{"formula": "Ag11CuSn4", "sg": "Amm2", "xc": "DFT (PBEsol)", "V/N [Å^3/atom]": 18.0}
{"formula": "ordered Na0.5Li0.5I3O8", "sg": "P-4", "case": "(100) plane strained biaxially by +1.6%", "xc": "DFT (PBE)", "remark": "doubtful: the cells may differ in a second way, such as a distortion that only some of them made, so their differences needn't come from the stated change", "crystallographic density Dx [g/cm^3]": 4.296, "average nearest-neighbor distance [Å]": 1.887, "shortest Li–X distance (X in the first shell) [Å]": 2.163, "distance from Li to its farthest first-shell neighbor [Å]": 2.173, "strain perpendicular to the (100) plane [%]": -0.643}
{"formula": "alpha-quartz GeO2", "xc": "r2SCAN meta-GGA", "remark": "without LO-TO splitting", "highest-frequency Γ mode without LO–TO splitting [cm-1]": 944, "experiment": "highest zone-centre phonon = 960 cm⁻¹ (Raman)"}
{"formula": "NbSiC2", "sg": "P63mc", "case": "at 20 GPa", "xc": "DFT (PBEsol)", "lowest optical-branch frequency at the BZ center (negative for an imaginary mode) [cm-1]": 78.24}